Simulation summary

Crystal	Symmetry	Case	Method	Remark	Result	experiment
monoclinic C24H16	P21, #4	pressure: 4 GPa	r²SCAN+D3(BJ)	-	hole mass (harmonic mean over directions) 1.592 m_e	-
MoTlCl6	Fm-3m	-	WC	-	magnetic moment 0.1 μB/atom	-
orthorhombic MoP2 (molybdenum diphosphide)	Cmc21, #36	(001) biaxial strain, ε = -0.8%	PBEsol	-	volume 14 Å³/atom	-
CePtPO	P4/nmm	at 16 GPa	SCAN+rVV10	-	density of states within about 0.2 eV of the Fermi level 0.694 states/eV per atom	-
trigonal In3Ag4Y2	P-3m1, #164	-	PBEsol	-	density of states within about 0.2 eV of the Fermi level 0.329 states/eV per atom	-
orthorhombic Fe5Cr3	Cmmm, #65	-	MEAM (force field)	-	shear modulus (Hill average) 28.91 GPa; Young's modulus (Hill average) 82.27 GPa; Poisson's ratio (Hill average) 0.423; longitudinal speed of sound in a polycrystal 5.325 km/s; transverse speed of sound in a polycrystal 1.950 km/s; elastic Debye temperature 288.9 K	-
trigonal GaAlNp	P3m1, #156	-	HSE06	-	density of states within about 0.4 eV of the Fermi level 0.527 states/eV per atom; spin polarisation near the Fermi level 17.27 %; largest spin moment on one atom 3.728 μB	-
SrSnZr2O6	R3	-	LDA+U	-	theoretical band gap 2.9 eV	-
L12 niobium trialuminide	-	-	PBEsol	-	density of states within about 0.2 eV of the Fermi level 0.551 states/eV per atom; mean Fermi velocity 5.304 10⁵ m/s	-
AlSr2NbO6	P4/mmm	P4/mmm order with 33% unlike pairs	SevenNet-l3i5 (machine-learned potential)	-	volume 13 Å³/atom	-
monoclinic Hf3Si2GeN8	Cm, #8	pressure: 10 GPa	HSE06	-	density 8.774 g/cm³; mean distance to the nearest neighbour 1.858 Å; mean distance from the Hf site to its first shell of neighbours 2.134 Å	-
tetragonal Bi2UY	P4/mmm, #123	-	PBEsol	-	magnetic moment 0.7 μB/atom	-
tetragonal In2Ca3O6	I4/mmm, #139	at the lattice parameters of Sr3In2O6	PBEsol	-	median energy of the optical transitions 6.375 eV	-
trigonal CrCdTlBr6	P312, #149	at the lattice parameters of TlCdCrCl6	sX-LDA	-	theoretical band gap 1.2 eV	-
hexagonal Sn2Cr	P6222, #180	biaxially strained by +1.5% in the (0001) plane, cell otherwise fixed	PBEsol	-	theoretical band gap 0.0 eV	-
monoclinic Cs2H2Te	C2/c, #15	-	HSE06	-	volume 36 Å³/atom	-
trigonal Mo2S2SeTe	P3m1, #156	(0001) biaxial strain, ε = -3%	r²SCAN+D3(BJ)	-	lowest optical phonon at the zone centre (negative if imaginary) 30.05 cm⁻¹	-
cubic PdZrCa2O6	Fm-3m, #225	-	PBEsol	-	formation energy -2.3 eV/atom	-
trigonal Ta2SrBa3O9	P-3m1, #164	-	HSE06	doubtful: two programs disagree under PBEsol	lattice constant c 7.642 Å	a = 5.95, c = 7.47 Å (powder)
triclinic C6H4ClBi3	P-1, #2	-	PET-MAD-S 1.6+D3(BJ) (machine-learned potential)	-	volume 17 Å³/atom	-
tetragonal CoCu2Nb	P4/mmm, #123	-	r²SCAN	without LO-TO splitting	highest zone-center phonon 247 cm-1	-
palmierite-type Nb2Ba3O8	R-3m, #166	(0001) biaxial strain, ε = -1%	r²SCAN	-	strain normal to the (0001) plane 0.684 %	-
Hg2Zn4S3Se3	P3m1	-	HSE06	-	electron effective mass 0.13 m_e	-
AgZn4As3	R-3m	-	PET-OMAD-S (machine-learned potential)	-	volume 19 Å³/atom	-
ReNi7	Fm-3m	-	PBEsol+DMFT	-	largest lasting moment of a d shell in the paramagnet 0.477 μB; largest instantaneous moment of a d shell 1.046 μB; mass enhancement of the quasiparticles 1.659	-
TaPCl	Cm	-	r²SCAN+D3(BJ)	-	shortest distance from Ta to its first shell of neighbours 2.411 Å; longest distance from Ta to its first shell of neighbours 2.669 Å	-
monoclinic TaSrCl7	P21/m, #11	-	r²SCAN0	-	theoretical band gap 4.4 eV	-
monoclinic AlPtLa	C2/m, #12	-	PBEsol	-	formation energy -0.9 eV/atom	-
monoclinic BaCs2Ge2Te4	C2/m, #12	at the lattice parameters of Cs2BaSn2Te4	r²SCAN	-	theoretical smallest direct gap 0.819 eV	-
cubic Zn3MgPo4	P-43m, #215	-	PBEsol	-	shear modulus (Hill average) 14.40 GPa; Young's modulus (Hill average) 38.45 GPa; elastic constant C11 51.59 GPa; elastic constant C12 32.52 GPa; elastic constant C44 18.99 GPa; Poisson's ratio (Hill average) 0.335	-
Ti3Ga	I4/mmm	+1% biaxial strain in the (001) plane	r²SCAN	-	strain normal to the (001) plane -0.893 %	-
LuZr8	P6/mmm	-	HSE06	-	theoretical band gap 0.0 eV	-